DFT results

MS0 predicts that CsZn4N2As [P4/mmm] has a volume per atom of 18 A^3/atom.

r2SCAN+rVV10 predicts that Nb4SiC5 [R3m] has a volume per atom of 13 A^3/atom.

CHGNet 0.3.0 (machine-learned potential) predicts that Sr2ScFe3O9 [P-3m1] has a volume per atom of 12 A^3/atom.

r²SCAN predicts that Sr2LiAgIn4Si2 [Amm2] has a volume per atom of 24 A^3/atom.

r²SCAN predicts that Co2AlInO8 [P-1] (ISPIN = 1) has a volume per atom of 9 A^3/atom.

GGA-PBEsol gives Fe4TiSi3 [P4/mmm] ((001) plane strained biaxially by -1%) a volume per atom of 11 A^3/atom.

PET-OMat-S (machine-learned potential) gives PbSnCuSe3 [P2_1/m] a volume per atom of 26 A^3/atom.

As measured, SrTiO3 (Pm-3m) has a volume of 11.91 Å³/atom (diffraction). GGA-PBEsol predicts that SrTiO3 (strontium titanium oxide) [Imma] has a volume per atom of 12 A^3/atom.

GGA-PBEsol gives IrCo2Ni8 [C2/m] ([010] axis strained uniaxially by -3%) a volume per atom of 11 A^3/atom.

HSE gives In6TaVO8 [Pmm2] ((001) plane strained biaxially by -0.8%) a volume per atom of 20 A^3/atom.

SCAN gives GaBN2 [P3m1] ((0001) plane strained biaxially by +2%) a volume per atom of 9 A^3/atom.

MACE-MPA-0 (machine-learned potential) predicts that Hf2FeSi [I-4m2] has a volume per atom of 17 A^3/atom.